DFT results

Compound; Space group; System; Method; Remark; net magnetization [Bohr magnetons per atom]; expt.
VIr₄Co₃; I4/mmm; -; BLYP; -; 0.33; -
full-Heusler ZrCo₂Ga; -; -2% (001) biaxial strain; PBEsol+SOC; -; 0.22; -
SmNiO3; Pm-3m; started as Pm-3m; SCAN; -; 1.20; -
Rh2Co3; I4/mmm; at 6 GPa; GGA-PBEsol; doubtful; 0.98; -
Hf₂TaTiO₈; C222; -; LAK; -; 0.08; -
L10 FeNi; P4/mmm; at 4 GPa; r²SCAN; -; 1.73; Fe0.5Ni0.5 (alloy, Fm-3m) at ambient pressure: saturation moment per atom 1.65 μB (magnetisation)
Cu2Cr3SbSe8; R-3m; spins parallel; AM05; -; 0.56; -
Mn₇Ni; Im-3m; -; r²SCAN; -; 3.46; -
WV₃S₄Te₄; P-6m2; -; rev-vdW-DF2; -; 0.20; -
TiMn₂Te₆; P-3m1; -; mBEEF; -; 0.70; -
Heusler FeCo₂Ge; -; -1% (110) biaxial strain; SOGGA; -; 1.33; unstrained FeCo2Ge (Fm-3m): saturation moment per atom 1.498 μB (polycrystal, saturation magnetization)
Cs₂CrBr₆; Fm-3m; uniaxially strained by +3% along [110]; TPSS; -; 0.26; -